ordered ZnCl₁.₅Br₀.₅ (space group #156)
functional: PET-MAD-S 1.6+D3(BJ) (machine-learned potential)
lowest optical phonon at the zone centre (negative if imaginary): 24.86 cm⁻¹

Sn₂CO₂, two-dimensional crystal, +3% biaxial strain in its plane
functional: MACE-MPA-0+D3(BJ) (machine-learned potential)
lowest optical phonon at the zone centre (negative if imaginary): 99.65 cm⁻¹

orthorhombic perovskite barium titanate, +0.75% uniaxial strain along [001]
functional: PBEsol
lowest optical phonon at the zone centre (negative if imaginary): 38.05 cm⁻¹
mean electronic relative permittivity: 5.933
long-wavelength refractive index (mean over directions): 2.436
observed: unstrained BaTiO3 (orthorhombic, Amm2): refractive index 2.395 (at 589 nm, least principal value); unstrained BaTiO3 (tetragonal perovskite, P4mm): electronic permittivity 5.3 (single crystal, ellipsometry)

W7Ru (space group P-4m2)
functional: PET-OMat-S (machine-learned potential)
lowest optical phonon at the zone centre (negative if imaginary): 90.11 cm⁻¹

ordered In₀.₅Al₀.₅P₀.₅Sb₀.₅ (space group #156)
functional: PET-OMat-S (machine-learned potential)
lowest optical phonon at the zone centre (negative if imaginary): 49.00 cm⁻¹

ScY2AlO6 (space group Cm)
functional: MACE-MPA-0 (machine-learned potential)
lowest optical phonon at the zone centre (negative if imaginary): 67.92 cm⁻¹

Al₂ZrO₅ (space group #63)
functional: MACE-MPA-0 (machine-learned potential)
lowest optical phonon at the zone centre (negative if imaginary): -65.87 cm⁻¹

ordered Ti₀.₅Hf₀.₅O₂ (space group #216), on the lattice of GeHfO4
functional: PBEsol
lowest optical phonon at the zone centre (negative if imaginary): -146.9 cm⁻¹
mean electronic relative permittivity: 2.700
long-wavelength refractive index (mean over directions): 1.643
birefringence (extraordinary less ordinary index): 0.000
observed: Ti0.5Hf0.5O2 (orthorhombic, Pbcn): refractive index 2.08 (film, at 550 nm, as deposited, XPS Hf:Ti 0.48:0.52)